1. SnHf₃O₈ (P4/mmm): DFT (PBE) formation energy per atom -2.9 eV/atom
2. B2 TiRu (Pm3̄m): optB88-vdW elastic constant C44 83.55 GPa, VRH Poisson's ratio 0.293, longitudinal wave velocity of the polycrystalline aggregate 6.522 km/s, transverse elastic wave velocity in the polycrystal 3.529 km/s, elastic Debye temperature θD 479.2 K
3. Ti₂SrCaO₆ (Pmm2): PBE0+D3(BJ) calculated bandgap 4.3 eV
4. Ni₃Pt₂Co₃ (P4̄m2), -0.8% equibiaxial strain in (001): SevenNet-l3i5 (machine-learned potential) average volume per atom 12 Å^3/atom
5. MoSeTe (P3̄m1): optB88-vdW (remark: doubtful: it includes the strain energy of another functional's geometry) relative energy taking the P6̄m2 atomic ordering with 0% unlike-species pairs as zero -1.568 meV per atom
6. AlGaS₃ (Cm): PBE+D3 me* 0.57 m0
7. rutile GeO2 (P42/mnm), +1.6% uniaxial strain along [100], other dimensions held: PET-MAD-S 1.6 (machine-learned potential) total energy per atom referenced to zero strain 2.281 meV per atom, stress along the uniaxial loading direction (positive for tension) 4.815 GPa
8. Mg₇HgS₆Se₂ (Cm): SevenNet-l3i5+D3(BJ) (machine-learned potential) GH 15.93 GPa, Hill Young's modulus EH 43.63 GPa
9. SnSb2Te4, sheet, +1.6% biaxial strain in its plane: DFT (PBE) total energy per atom referenced to zero strain 3.119 meV per atom, average in-plane stress (tensile positive) 1.480 N/m
10. CdSbS₂Br (C2/m), uniaxially strained by -3% along [100]: DFT (PBEsol) (remark: without LO-TO splitting) maximum zone-center phonon frequency (no LO-TO splitting) 307 cm^-1
11. Bi₂Sb₂SeTe₅, free-standing 2D crystal: DFT (PBEsol) (remark: doubtful) E_vac − E_VBM 5.1 eV
12. Na2YAuCl6 (Fm-3m): PBE0@PBE calculated smallest valence-to-conduction band gap at the same k-point 4.362 eV
13. InGa2AlP4 (P-4m2), +3% uniaxial strain along [001]: DFT (PBE) calculated smallest valence-to-conduction band gap at the same k-point 1.376 eV
14. TiSiC₂ (Cm), -0.8% equibiaxial strain in (001): r2SCAN meta-GGA (remark: doubtful) me* 0.58 m0
15. GdB₆ (Pm3̄m): DFT-LDA largest single-site spin moment (m_max) 7.025 μ_B; vs expt.: ordered moment 6.9 μB (for Gd, neutron diffraction)
16. NbS2 (P63/mmc): PBE+D3(BJ) out-of-plane (c-axis) ρλ product 28.07 10⁻¹⁶ Ω m²